Calculations on ordered Cs0.5Rb0.5Cu2F6(100) surface in #119 with r2SCAN+rVV10 yield a γ_surf of 0.63 J m⁻².

Calculations on Fe7Sn in #229 with DFT (r2SCAN) yield a magnetic moment of 2.28 μB per atom.

Calculations on Ca3Pm3Tl2ON in #99 with r2SCAN+rVV10 (remark: 4f moments left out) yield a magnetic moment of 0.00 μB per atom.

With DFT (r2SCAN), we obtain for TiGe5 in I4/mcm a magnetic moment of 0.00 μB per atom.

With DFT (r2SCAN), we obtain for CaZnS2 in #156 a ρ of 3.20 g cm⁻³, a decomposition energy ΔE_d (compound minus competing phases) of 166 meV/atom and an atomization energy per atom of 3.92 eV/atom.

Calculations on NaMn3CrTe5 in #40 with DFT (r2SCAN) yield a maximal altermagnetic spin-splitting energy of 0.41 eV, an average altermagnetic (AM) splitting of opposite-spin bands of 0.091 eV and a stabilization energy of the best altermagnetic state over the best non-altermagnetic state of 9.5 meV per magnetic atom.

With DFT (r2SCAN), we obtain for Pa2GeS in #141 a cell volume per atom of 22.9 A^3/atom.

Calculations on GaTcO4 in I41md with DFT (r2SCAN) (remark: not an altermagnet) yield a degree of spin polarisation of a current flowing in the best direction of 0.00 %, a maximal altermagnetic spin-splitting energy of 0.00 eV and an average altermagnetic (AM) splitting of opposite-spin bands of 0.000 eV.

Calculations on Cu3HfO5 in #4 with DFT (r2SCAN) yield an E_form of -1.74 eV/atom.

With DFT (r2SCAN), we obtain for Ba2CaMnSe4 in #36 an E_form of -1.97 eV/atom.

Calculations on Zn3Be2SiP2Se4 in Cm with DFT (r2SCAN) yield a magnetic moment of 0.00 μB per atom.

With DFT (r2SCAN), we obtain for IrGe in #194 an E_form of -0.28 eV/atom. Experiment gives IrGe (Pnma) a formation enthalpy of -66.21 kJ/mol (direct synthesis calorimetry).

Calculations on BaCaCrF7 in #13 with hybrid DFT (HSE06) yield a magnetic moment of 0.30 μB per atom.

Calculations on NaSr11Ti8V4N24 in #8 with DFT (r2SCAN) yield a cell volume per atom of 14.2 A^3/atom.

Calculations on Sr3La2As4 in #14 with DFT (r2SCAN) yield a calculated minimum direct band gap of 1.27 eV.

Calculations on Sn2SbO6 in #2 with r2SCAN+rVV10 yield an E_form of -1.81 eV/atom.

With DFT (r2SCAN), we obtain for MnZn2 in #227 a cell volume per atom of 14.4 A^3/atom.

Calculations on Cr2Ga3Si in #3 with DFT (r2SCAN) yield a ρ of 6.06 g cm⁻³, a decomposition energy ΔE_d (compound minus competing phases) of 89 meV/atom, an atomization energy per atom of 3.42 eV/atom and a N(E_F) of 0.21 per eV per atom.

With DFT (r2SCAN), we obtain for LaGaTcO5(201) surface in #55 an ionisation energy of 4.29 eV.

Calculations on Fr2LiInCl6 in #225 with HSEsol yield a magnetic moment of 0.00 μB per atom.

Calculations on ordered Rb0.75Li0.25BF4 in #6 with DFT (r2SCAN) yield a shear modulus μ of 6 GPa and a tensile modulus of 17 GPa.

With DFT (r2SCAN), we obtain for TiCr2Ir3 in #123 an E_form of -0.42 eV/atom.

Calculations on La5Th8PuAm in #156 with DFT (r2SCAN) (remark: the magnetic order is undecided) yield a site magnetic moment (max.) of 7.08 μ_B and a magnetic energy difference ΔE = E_other − E_FM (lowest-energy other order) of -51 meV per magnetic atom.

Calculations on Cu3ZrO4 in #2 with DFT (r2SCAN) yield a magnetic moment of 0.00 μB per atom.

With r2SCAN+rVV10, we obtain for PmP2O6Br in #14 a cell volume per atom of 16.1 A^3/atom.

Calculations on SrHfS4 in #12 with r2SCAN+rVV10 yield a magnetic moment of 0.00 μB per atom.

Calculations on Lu2MnO3(CN2) in P-6m2 with r2SCAN+rVV10 yield a site magnetic moment (max.) of 3.96 μ_B, a magnetisation μ_0M of 0.00 T and a magnetic energy difference ΔE = E_other − E_FM (lowest-energy other order) of -100 meV per magnetic atom.

With r2SCAN+U, we obtain for Mn2MoO6 in #149 a ρ of 5.13 g cm⁻³ and a decomposition energy ΔE_d (compound minus competing phases) of 64 meV/atom.

With r2SCAN+rVV10, we obtain for cobalt(III) oxyhydroxide(100) surface in #62 (without spin polarization) a γ_surf of 1.70 J m⁻².

Calculations on Zn3Sn3P4 in P-4m2 with r2SCAN+rVV10 yield a cell volume per atom of 21.9 A^3/atom.

Calculations on RbNdTa2O6 in #14 with DFT (r2SCAN) yield a ρ of 8.71 g cm⁻³, a decomposition energy ΔE_d (compound minus competing phases) of 164 meV/atom and a N(E_F) of 0.12 per eV per atom.

With the RPA on formation and cohesion (on r2SCAN's orbitals), we obtain for orthorhombic chromium monoboride a random-phase-approximation (RPA) formation energy of -0.48 eV/atom and a RPA atomization energy per atom of 5.09 eV/atom. In the lab, CrB (Cmcm) shows a formation enthalpy of -75.31 kJ/mol, or -0.3903 eV/atom (298 K).